DFT results

When Bi2Te3 (P-3m1) is calculated with r2SCAN+rVV10, the modulus of rigidity is 15 GPa and the E is 37 GPa. Experimentally, Bi2Te3 (R-3m) has a shear modulus of 18 GPa (polycrystal, 300 K, resonant ultrasound) and a Young's modulus of 32.4 GPa (single crystal, bulk, nanoindentation).
When a (110) slab of Ba16CaPt7O24 (Amm2, #38) is calculated with DFT-r2SCAN (remark: perhaps lowered by a distortion), the surface energy is 1.5 J/m^2.